Calculated properties

With DFT-LDA, we obtain for the (101) surface of Co2TlSe2 (I4/mmm) (3.6 Å film) a calculated VBM–CBM gap of 0.00 eV. Calculations on the (11-20) face of FrKCl$_2$ (R-3m) (9.3 Å slab) with HSE06 hybrid DFT yield a calculated VBM–CBM gap of 5.21 eV. With HSE06 hybrid DFT, we obtain for the (010) surface of KBr2 (C2/m) (7.4 Å film) a calculated VBM–CBM gap of 3.19 eV. With r2SCAN+SOC, we obtain for a sheet of PtPdSe4 (C2/m) (2 layers) a calculated VBM–CBM gap of 0.00 eV. Calculations on the (001) face of PbVO$_3$Cl (Pnma) (10.7 Å slab) with HISS+SOC yield a calculated VBM–CBM gap of 3.40 eV. In the lab, bulk PbVO3Cl (Pnma) shows a band gap of 2.25 eV (powder, diffuse reflectance). With r2SCAN meta-GGA, we obtain for the (001) surface of BaSO4 (Pnma) (10.7 Å film) a calculated VBM–CBM gap of 6.11 eV. Calculations on BaCa$_3$Mg$_4$P$_4$H$_4$ (I4mm) with HSE06 hybrid DFT yield a calculated VBM–CBM gap of 1.82 eV. Calculations on LaYFe$_2$CSi$_2$ (Cm) with HSE06 hybrid DFT yield a calculated VBM–CBM gap of 0.00 eV.